[BEEF-vdW] BaFeO3 in Pm-3m (remark: without LO-TO splitting): highest-frequency Γ mode without LO–TO splitting = 422 cm⁻¹
[DFT (PBEsol)] SrS3 in Aea2 (remark: without LO-TO splitting): highest-frequency Γ mode without LO–TO splitting = 471 cm⁻¹
[DFT (PBEsol)] TaPSe in Immm (remark: without LO-TO splitting): highest-frequency Γ mode without LO–TO splitting = 370 cm⁻¹
[DFT (r2SCAN)] MgCd5S6 in Cm, -1.2% equibiaxial strain in (010) (remark: without LO-TO splitting): highest-frequency Γ mode without LO–TO splitting = 343 cm⁻¹
[DFT (r2SCAN)] NiAg2 in I4/mmm (remark: without LO-TO splitting): highest-frequency Γ mode without LO–TO splitting = 210 cm⁻¹
[rVV10] Sn2Pb2S2TeSe in Pm, uniaxial [100] strain of -1.2% (remark: without LO-TO splitting): highest-frequency Γ mode without LO–TO splitting = 241 cm⁻¹
[DFT (r2SCAN)] Mn2Fe in C2/c (remark: without LO-TO splitting): highest-frequency Γ mode without LO–TO splitting = 320 cm⁻¹
[DFT (PBEsol)] Zr2Al3Ge in Pmm2 (remark: without LO-TO splitting): highest-frequency Γ mode without LO–TO splitting = 463 cm⁻¹
[optPBE-vdW] SnTe in R-3m (remark: without LO-TO splitting): highest-frequency Γ mode without LO–TO splitting = 160 cm⁻¹
[DFT (LDA)] Ca8SnGeP2 in I4/mmm (remark: without LO-TO splitting): highest-frequency Γ mode without LO–TO splitting = 228 cm⁻¹
[MACE-MPA-0 (machine-learned potential)] wurtz-stannite AgCd2GaSe4 (remark: without LO-TO splitting): highest-frequency Γ mode without LO–TO splitting = 223 cm⁻¹
[r²SCAN+D3(BJ)] TaWV2S8 in Pmm2, +2.4% biaxial strain in the (010) plane (remark: without LO-TO splitting): highest-frequency Γ mode without LO–TO splitting = 407 cm⁻¹
[DFT (PBEsol)] Ba2TlTaO6 in Fm-3m (remark: without LO-TO splitting): highest-frequency Γ mode without LO–TO splitting = 802 cm⁻¹
[DFT (PBEsol)] YCrF6 in R-3, in the unit cell of BiCrF6 (remark: without LO-TO splitting): highest-frequency Γ mode without LO–TO splitting = 618 cm⁻¹
[hybrid DFT (HSE06)] Ir2PdGa3 in P4/mmm, +4.5% shear strain between [100] and [001] (remark: without LO-TO splitting): highest-frequency Γ mode without LO–TO splitting = 257 cm⁻¹
[PET-MAD-S 1.6 (machine-learned potential)] MoTa2W3 in Amm2 (remark: without LO-TO splitting): highest-frequency Γ mode without LO–TO splitting = 209 cm⁻¹
[DFT (PBEsol)] Cd5SeTe4 in R3m, in the unit cell of Hg5SeTe4 (remark: without LO-TO splitting): highest-frequency Γ mode without LO–TO splitting = 179 cm⁻¹
[DFT (r2SCAN)] alpha-PbO2-type GeO2 in Pbcn, +1.8% [001]/[010] shear strain (remark: without LO-TO splitting): highest-frequency Γ mode without LO–TO splitting = 822 cm⁻¹ [experimental value: unstrained GeO2 (rutile, P42/mnm): highest zone-centre phonon 870 cm⁻¹ (single crystal, nonpolarized backscattering Raman)]
[DFT (r2SCAN)] SrSnSeO6 in P312 (remark: without LO-TO splitting): highest-frequency Γ mode without LO–TO splitting = 681 cm⁻¹
[r²SCAN+D3(BJ)] In2Sb2S3Se3 in R3m, -1% equibiaxial strain in (0001) (remark: without LO-TO splitting): highest-frequency Γ mode without LO–TO splitting = 285 cm⁻¹
[PET-MAD-S 1.6 (machine-learned potential)] Ba2Ag2SeTeF2 in P4mm, +3% (100) biaxial strain, out-of-plane dimension fixed (remark: without LO-TO splitting): highest-frequency Γ mode without LO–TO splitting = 241 cm⁻¹
[DFT (r2SCAN)] LiLu2O3H in Immm, on the lattice of LiLa2O3H (remark: without LO-TO splitting): highest-frequency Γ mode without LO–TO splitting = 1402 cm⁻¹
[DFT (r2SCAN)] MgYZn2Hg in I-4m2 (remark: without LO-TO splitting): highest-frequency Γ mode without LO–TO splitting = 245 cm⁻¹
[DFT (r2SCAN)] Ba4BiCl5 in Immm (remark: without LO-TO splitting): highest-frequency Γ mode without LO–TO splitting = 177 cm⁻¹
[DFT (PBEsol)] TiOsIrIn in F-43m (remark: without LO-TO splitting): highest-frequency Γ mode without LO–TO splitting = 217 cm⁻¹
[DFT (PBEsol)] Zr2N2O in I4/mmm (remark: without LO-TO splitting): highest-frequency Γ mode without LO–TO splitting = 757 cm⁻¹
[DFT (PBEsol)] RbMgSbI6 in P312, at 4 GPa (remark: without LO-TO splitting): highest-frequency Γ mode without LO–TO splitting = 257 cm⁻¹
[SevenNet-0 (machine-learned potential)] CoNiGe2Si2 in R-3m (remark: without LO-TO splitting): highest-frequency Γ mode without LO–TO splitting = 326 cm⁻¹
[DFT (PBEsol)] As4Te3 in R-3m (remark: without LO-TO splitting): highest-frequency Γ mode without LO–TO splitting = 217 cm⁻¹
[rVV10] Bi2OS2 in P4/nmm, +1% equibiaxial strain in (001) (remark: without LO-TO splitting): highest-frequency Γ mode without LO–TO splitting = 438 cm⁻¹
[DFT (r2SCAN)] CsKSe in F-43m (remark: without LO-TO splitting): highest-frequency Γ mode without LO–TO splitting = 100 cm⁻¹
[DFT (r2SCAN)] K4SeSO6 in P3m1, -3% equibiaxial strain in (0001) (remark: without LO-TO splitting): highest-frequency Γ mode without LO–TO splitting = 975 cm⁻¹